DFT results

sellaite (magnesium fluoride), biaxial ε$_∥$ = -1%, (001) plane; PBE+D3(BJ); volume per atom 11.0 A^3/atom [expt.: unstrained MgF2 (P42/mnm): volume 10.73 Å³/atom (diffraction)]
CdZn5S5Se (P3m1), +1% biaxial strain in the (11-20) plane; Stillinger-Weber (force field); volume per atom 21.3 A^3/atom